formula	symmetry	case	functional	remark	index of refraction	optical birefringence	observed
tetragonal strontium copper oxychloride	No. 139	-	HSEsol	of the electrons alone, at long wavelengths	1.97	0.144	-
trirutile cobalt tantalate	-	-	PBE+U	of the electrons alone, at long wavelengths	2.39	0.0802	-
scheelite-type calcium molybdate	-	-	DFT-PBEsol	of the electrons alone, at long wavelengths	2.02	0.0116	refractive index = 1.974 (powellite, tetragonal, at 589 nm), size of the birefringence = 0.011 (powellite, at 589 nm)
orthorhombic BaSm2ZnO5	No. 62	-	HSE06+D3	of the electrons alone, at long wavelengths	2.02	0.0242	-
TmFeO3	Pnma	on the r2SCAN+rVV10 structure	DFT-HSE06	on the structure from r²SCAN+rVV10, of the electrons alone, at long wavelengths	2.22	0.0604	-
perovskite praseodymium scandate	-	r2SCAN-optimized structure	r2SCAN with independent particles and HSE06's gap, at 589 nm	-	2.08	0.0488	PrScO3 (Pnma): refractive index = 2.2 (film, ellipsometry at 400 nm)
LaPO4	P21/c	on the r2SCAN structure	r2SCAN with independent particles and HSE06's gap, at 589 nm	-	1.76	0.0397	refractive index = 1.84 (monazite, at 589 nm, greatest principal value)
orthorhombic germanium selenide	-	-	DFT-HSE06	of the electrons alone, at long wavelengths	3.41	0.263	refractive index = 4.25 (at 589 nm)